Simulation summary

* In2GaAs3(100) slab [No. 36], film thickness 4.1 Å: rev-vdW-DF2 EA 3.48 eV
* CsInVCl6 [P312], (11-20) surface, 6.5 Å film: DFT-PBEsol (remark: not the ground state) EA 4.16 eV
* NaYSSe(11-20) slab [No. 160], film thickness 8.0 Å: DFT-r2SCAN EA 2.52 eV
* HgGeS, (11-20) surface slab, ~9 Å thick, outermost Ge replaced by Si: DFT-PBEsol EA 4.67 eV
* KAuCl2(100) slab [No. 12], film thickness 4.1 Å: DFT-HSE06 EA 1.81 eV
* TlIn4I5(100) slab [No. 71], film thickness 9.6 Å: WC EA 2.75 eV
* Mg2Al2Se3Te2 [No. 164], ultrathin sheet, 2-layer-thick film: r²SCAN+D4 EA 3.08 eV
* ordered In0.2Ga0.8Sb(100) slab [No. 44], film thickness 8.8 Å: DFT-r2SCAN EA 3.94 eV
* ordered Bi2Se0.5Te2.5(010) slab [No. 12], film thickness 4.3 Å: HSE12 EA 4.46 eV
* KGeTe3(001) slab [No. 2], film thickness 19.6 Å: DFT-HSE06 EA 3.46 eV
* MoTe2 [No. 187], ultrathin sheet, number of layers: 1: r²SCAN+rVV10 EA 3.90 eV; vs observed: MoTe2 (P63/mmc): electron affinity = 4.14 eV (film, 5.6 nm, UPS valence edge combined with the Tauc gap)
* Sr2CaI6, neutral I vacancy (next to 3 Sr) in a sheet, 45-atom cell: DFT-HSE06 (remark: doubtful) EA 2.74 eV